Computed values

Q: What does DFT (PBEsol) give for Ta5Mn4Ni in P4/mmm?
A: The DOS within ~0.2 eV of E$_F$ is 0.613 states/eV per atom, the G$_{VRH}$ is 87.77 GPa, the Young's modulus (Voigt–Reuss–Hill average) is 235.8 GPa, the single-crystal elastic constant C11 is 425.6 GPa, the single-crystal elastic constant C12 is 147.1 GPa and the single-crystal elastic constant C13 is 188.5 GPa.

Experimentally, MgGeN2 (Pna21) has a band gap of 4.28 eV (film, optical transmittance).
Q: What does TM give for MgGeN$_2$ in R$\bar{3}$m, No. 166 (+0.5% [1$\bar{1}$00] uniaxial strain)?
A: The calculated electronic band gap is 2.6 eV.

Q: What does r2SCAN meta-GGA give for Cd6Cu in R-3?
A: The DOS within ~0.2 eV of E$_F$ is 0.261 states/eV per atom.

Task: estimate the r2SCAN meta-GGA result for Ca$_2$CdPSb in Cmc2$_1$, No. 36 (+0.5% [100] uniaxial strain).
Answer: hole effective mass (harmonic mean over directions) 0.488 m₀, ΔE vs. the undeformed cell 0.159 meV per atom and uniaxial stress (tension positive) 0.428 GPa

Q: What does SevenNet-0 (machine-learned potential) give for Na$_2$Zn$_7$Al in P$\bar{4}$m2, No. 115?
A: The cell volume per atom is 19 Å^3/atom.

Task: estimate the HSE06 hybrid DFT result for CsCuBr$_3$ in I4/mmm, No. 139 (+1.6% [001] uniaxial strain).
Answer: lattice parameter along the a axis 7.586 Å, lattice parameter c 11.63 Å, density 4.327 g cm⁻³, ⟨d$_{NN}$⟩ 2.632 Å, shortest Br–neighbor distance in the first coordination shell 2.293 Å and d$_{max}$ from Br to its first coordination shell 2.351 Å

Task: estimate the HSE06 hybrid DFT result for KVCl$_6$ in F$\bar{4}$3m, No. 216 (+2% [111] uniaxial strain).
Answer: calculated minimum direct energy gap 2.014 eV, ΔE vs. the undeformed cell 0.190 meV per atom and uniaxial stress (tension positive) 0.140 GPa

Task: estimate the SOGGA result for Mn$_2$NiIn$_3$ in P4/mmm, No. 123.
Answer: cell volume per atom 16 Å^3/atom

Task: estimate the DFT (PBEsol) result for Ba$_3$MnBi$_2$O$_9$ in P$\bar{3}$m1, No. 164.
Answer: magnetization M 0.2 μB/atom

Task: estimate the GFN1-xTB (tight binding) result for Ag$_2$CaCl$_4$ in C2/m, No. 12 (remark: doubtful: it relaxed to a cell whose proportions differ from the given one's by over 8%).
Answer: calculated minimum direct energy gap 2.971 eV

Q: What does HSE06+D3 give for C18H16N2O4 in P-1 (remark: doubtful)?
A: The conduction-band effective mass is 2.96 m₀.

Q: What does DFT (PBEsol) give for NbCr$_3$Al$_2$C$_2$ in P3m1, No. 156?
A: The formation enthalpy is -0.3 eV/atom.

Task: estimate the r2SCAN meta-GGA result for Ca4AgSnN2 in Amm2 (+1.2% uniaxial strain along [001]).
Answer: lattice parameter along the a axis 4.947 Å, b-axis length 3.539 Å, lattice parameter c 19.65 Å, density 4.005 g cm⁻³, ⟨d$_{NN}$⟩ 2.489 Å and shortest Ca–neighbor distance in the first coordination shell 2.383 Å

Task: estimate the r2SCAN meta-GGA result for Ti$_6$TaAl$_5$ in P2/m, No. 10.
Answer: average distance from the Ta site to its 12 nearest neighbors 2.856 Å

Q: What does DFT (PBEsol) give for CsRb$_3$Pb$_2$Sn$_2$ in Pm, No. 6?
A: The formation enthalpy is -0.1 eV/atom.

Q: What does DFT (PBEsol) give for Rb3SbF6 in R3 (remark: doubtful)?
A: The hole effective mass (harmonic mean over directions) is 5.887 m₀.